[OFR2] ZrNbCN (space group P21/m): formation energy = -1.29 eV per atom
[PBEsol] BaSbO3 (space group R-3): highest zone-centre vibration of the computed cell = 568.2 cm⁻¹
[r²SCAN+D3(BJ)] germanium disulfide (space group P4_2/nmc): lattice constant a = 3.472 Å, lattice constant c = 10.99 Å, density = 3.427 g/cm³, mean distance to the nearest neighbour = 2.233 Å; vs experiment: a = 3.469, c = 10.975 Å (powder, Rietveld refinement); GeS2 (orthorhombic, Fdd2): density = 2.94 g/cm³ (single crystal)
[AM05] AlCrBi2O6 (space group R3): magnetic moment = 0.30 μB per atom
[TASK] In3ScSe6 (space group R3), on the lattice of ScIn3S6: calculated band gap = 1.86 eV
[MS2] Pb3CdS2Se2 (space group R3m), -4.5% uniaxial strain along [11-20], other dimensions held: calculated smallest direct gap = 0.634 eV
[PBEsol] Bi3SbNb4O16 (space group P1) (remark: doubtful: the cell isn't fully relaxed): mean electronic relative permittivity = 6.456, long-wavelength refractive index (mean over directions) = 2.541
[DD-r²SCANH] ordered AlP0.75As0.25 (space group I-42m), -1.2% uniaxial strain along [001]: calculated smallest direct gap = 2.305 eV
[HSE06] lead(IV) sulfide (space group I4/mcm), +2.4% uniaxial strain along [100]: volume = 23.9 Å³ per atom
[HSE06] Zn3HgSTe3 (space group Amm2): volume = 28.1 Å³ per atom
[r²SCAN] YInSc5N7 (space group R3m) (remark: without LO-TO splitting): highest zone-center phonon = 646 cm⁻¹
[r²SCAN] Rh2ZnIn (space group P4/mmm), +1% biaxial strain in the (110) plane: strain normal to the (110) plane = -0.802 %
[HSE06] SnIn7Au2 (space group P1): calculated band gap = 0.00 eV
[HSE06] ordered Cs0.25K0.75Cl (space group Cmmm), +4.5% biaxial strain in the (010) plane, other dimensions held: calculated smallest direct gap = 5.936 eV, energy relative to the unstrained cell = 14.84 meV/atom, mean in-plane stress, positive in tension = 1.307 GPa
[HSE06] PbH2CdO2Cl2 (space group P3m1): formation energy = -1.13 eV per atom
[rVV10] Ti2HfTe6 (space group P-31m), -3% biaxial strain in the (0001) plane, other dimensions held (remark: without LO-TO splitting): highest zone-center phonon = 249 cm⁻¹